{"compound": "K2PdBr6", "space_group": "R-3", "method": "r2SCAN+D3(BJ)", "V/N [Å³/atom]": 29}
{"compound": "trigonal disodium hexafluoroiridate", "space_group": "P3̄1m", "system": "at p = 10 GPa", "method": "HSE06 hybrid DFT", "V/N [Å³/atom]": 12}
{"compound": "tetragonal strontium silver silicide (SrAg₂Si₂)", "space_group": "I4/mmm", "system": "(001) biaxial strain, ε = +1%", "measured": "unstrained SrAg2Si2 (I4/mmm): volume 20.11 Å³/atom (diffraction)", "method": "optB88-vdW", "V/N [Å³/atom]": 21}
{"compound": "tetragonal zirconium iridium palladium silicide (Zr₂IrPd₃Si₄)", "space_group": "P4̄m2", "method": "SG4", "V/N [Å³/atom]": 16}
{"compound": "rhombohedral platinum silver fluoride (PtAgF₆)", "space_group": "R3̄", "system": "R3̄ before relaxation", "method": "DFT (PBEsol)", "V/N [Å³/atom]": 14}
{"compound": "orthorhombic barium tungsten oxide", "space_group": "Cmcm", "method": "OFR2", "V/N [Å³/atom]": 14}
{"compound": "C5FeO5", "space_group": "C2/c", "system": "-1.2% biaxial strain in the (100) plane", "measured": "unstrained C5FeO5 (C2/c): volume 16.01 Å³/atom (diffraction)", "method": "rVV10", "V/N [Å³/atom]": 15}
{"compound": "monoclinic Al₂Ag₂S₃Te", "space_group": "C2", "system": "+0.8% strain applied along the [001] axis", "method": "MS-PBEl", "V/N [Å³/atom]": 24}
{"compound": "monoclinic C₇H₈S", "space_group": "P2₁", "system": "(010) biaxial strain, ε = +3.6%", "method": "PET-OMAD-S+D3(BJ) (machine-learned potential)", "remark": "doubtful: it relaxed to a cell whose proportions differ from the given one's by over 8%", "V/N [Å³/atom]": 10}
{"compound": "MgCuSSe", "space_group": "R3m", "method": "DFT (PBEsol)", "V/N [Å³/atom]": 21}
{"compound": "Nb5In11", "space_group": "P4mm", "method": "DFT (PBEsol)", "V/N [Å³/atom]": 20}
{"compound": "orthorhombic GaIn₃As₂Sb₂", "space_group": "Amm2", "system": "(010) biaxial strain, ε = -1%", "method": "r2SCAN meta-GGA", "V/N [Å³/atom]": 30}